Simulation summary

At the r²SCAN level, Ta(Zr) (6-fold site) in ordered ZrS0.5SeTe0.5 (P3m1) (1 of 8 replaced) shows a highest spin magnetic moment among all atomic sites of 0.322 μB.
According to GGA-PBE, neutral v(Cl) in rock-salt cesium chloride (Fm-3m) (simulation box of 32 atoms) has a highest spin magnetic moment among all atomic sites of 0.160 μB.
According to PBEsol+U, AsFeO3 (R3m) has a highest spin magnetic moment among all atomic sites of 4.102 μB.
According to r2SCAN+rVV10, Pb(In) in a sheet of ordered In0.5Ga0.5Se (1 of 9 replaced) has a highest spin magnetic moment among all atomic sites of 0.163 μB.
According to revPBE, MnZnF4 (Cmmm) has a highest spin magnetic moment among all atomic sites of 4.650 μB.
At the GGA-PBEsol level, the (010) facet of chromium(II) fluoride (P2_1/c) (11.6 Å thick film) shows a highest spin magnetic moment among all atomic sites of 3.070 μB.
According to HSE06@PBE, N substituting for O (3-fold site) in Rb2Al2As2O7 (Imm2) (7.14% N) (remark: doubtful: differences from other cells or methods may come from unequal k-meshes, smearings or other settings) has a highest spin magnetic moment among all atomic sites of 0.278 μB.
According to GGA-PBEsol, ordered GdBi2O4I0.5Cl0.5 (I4/mmm) has a highest spin magnetic moment among all atomic sites of 6.776 μB and a ΔE_mix vs. P4/mmm GdBi2O4I and P4/mmm GdBi2O4Cl of 7.713 meV per atom.
At the r²SCAN level, β-manganese pyrovanadate (C2/m) shows a highest spin magnetic moment among all atomic sites of 4.361 μB. As measured, Mn2V2O7 (alpha, triclinic, P-1) has an ordered moment of 5.19 μB (single crystal, for Mn, 4 K, single-crystal neutron diffraction refinement).
According to HSEsol, Sr3ZrTiRuO9 (P3m1) has a highest spin magnetic moment among all atomic sites of 1.151 μB.
According to PBE+D3(BJ), P(Te) (site 2 of 4) in a sheet of BiSbSeTe2 (1 of 8 replaced) has a highest spin magnetic moment among all atomic sites of 0.178 μB.
According to BLYP, ordered MnZr0.5Ti0.5O3 (R3) has a highest spin magnetic moment among all atomic sites of 4.391 μB.
At the LDA+U level, H2CrO2 (Cmc2_1) (remark: not the ground state) shows a highest spin magnetic moment among all atomic sites of 3.737 μB.
At the HSEsol level, a neutral Ge vacancy (next to 3 Ge and 1 Si) in Ge2Si (C2/m) (under +0.5% of biaxial strain in the (001) plane ({311} on the underlying cubic axes), 36-atom cell) shows a highest spin magnetic moment among all atomic sites of 0.161 μB.
At the GGA-PBEsol level, Eu3Zn6As4P2 (C2/m) shows a highest spin magnetic moment among all atomic sites of 6.713 μB and a ΔE_mix vs. P-3m1 EuZn2P2 and P-3m1 EuZn2As2 of 2.853 meV per atom.
According to GGA-PBEsol, neutral Mo(Se) in a sheet of MoSeTe (simulation box of 36 atoms) (remark: doubtful) has a highest spin magnetic moment among all atomic sites of 1.138 μB.
At the GGA-PBE level, In(Mo) in a sheet of ordered W0.5Mo0.5S2 (+1% in-plane biaxial strain, 16.7% In doping) shows a highest spin magnetic moment among all atomic sites of 0.348 μB.
At the GGA-PBEsol level, the (11-20) facet of MnHgSSe (P3m1) (8.3 Å thick film) shows a highest spin magnetic moment among all atomic sites of 3.999 μB.
According to GGA-PBE, an ultrathin sheet of ordered Ge0.5Si0.5CrSe3 has a highest spin magnetic moment among all atomic sites of 2.863 μB.
At the LDA level, the (11-20) facet of silver chromium disulfide (R3m) (5.2 Å thick film) shows a highest spin magnetic moment among all atomic sites of 3.113 μB.
At the GGA-PBE level, MnNiTi2O6 (R3) shows a highest spin magnetic moment among all atomic sites of 4.225 μB.
According to PBE0, Cu2FeSnS4 (Fmm2) has a highest spin magnetic moment among all atomic sites of 3.283 μB.
According to GGA-PBE, the (11-20) surface of La2ScFeO6 (P-6m2) (7.6 Å film) (remark: not the ground state) has a highest spin magnetic moment among all atomic sites of 3.349 μB.
According to optB88-vdW, Cd3CoSe2S2 (Amm2) has a highest spin magnetic moment among all atomic sites of 2.424 μB.
According to LAK, neutral v(Sb) in Al3As2Sb (Imm2) (simulation box of 30 atoms) has a highest spin magnetic moment among all atomic sites of 0.073 μB.
At the optB88-vdW level, ordered TiCl1.5Br1.5 (Cm) shows a highest spin magnetic moment among all atomic sites of 0.889 μB.
At the r2SCAN+D3(BJ) level, an ultrathin sheet of AgP2VSe6 (C2) (2 layers thick) shows a highest spin magnetic moment among all atomic sites of 1.960 μB.
At the GGA-PBE level, N(O) (site 2 of 4) in ordered Cd0.5Zn0.5WO4 (P2) (dopant: N, 12.5%) (remark: doubtful) shows a highest spin magnetic moment among all atomic sites of 0.508 μB.
According to BLYP, V2CoNiGe2 (P-4m2) has a highest spin magnetic moment among all atomic sites of 0.531 μB.
According to GGA-PBE, NaCrSSe (R3m) has a highest spin magnetic moment among all atomic sites of 2.811 μB.
According to GGA-PBE, neutral v(O) (next to 1 Nb) in scandium niobate (P2_1) (simulation box of 24 atoms) (remark: doubtful) has a highest spin magnetic moment among all atomic sites of 0.593 μB.
At the mBJ level, wolframite-type manganese molybdate (P2/c) shows a highest spin magnetic moment among all atomic sites of 4.225 μB.